DFT results

DFT (r2SCAN) predicts that KCaWReO8 (P2/c, No. 13) has a calculated smallest direct band-gap energy Eg,dir of 3.56 eV.
As measured, GeSe (Pnma) has a band gap of 1.0 eV (single crystal, optical absorption). As measured, GeSe (orthorhombic layered, Pnma) has a smallest direct gap of 1.21 eV (300 K, photoreflectance). hybrid DFT (HSE06) gives GeSe (C2/m, No. 12) a calculated smallest direct band-gap energy Eg,dir of 0.57 eV and a calculated fundamental gap including spin–orbit effects of 0.53 eV.
hybrid DFT (HSE06) predicts that CsBiSb (C2/m, No. 12) has a calculated smallest direct band-gap energy Eg,dir of 0.62 eV.
hybrid DFT (HSE06) gives Lu2ZrS5 (C2/m, No. 12) a calculated smallest direct band-gap energy Eg,dir of 2.48 eV.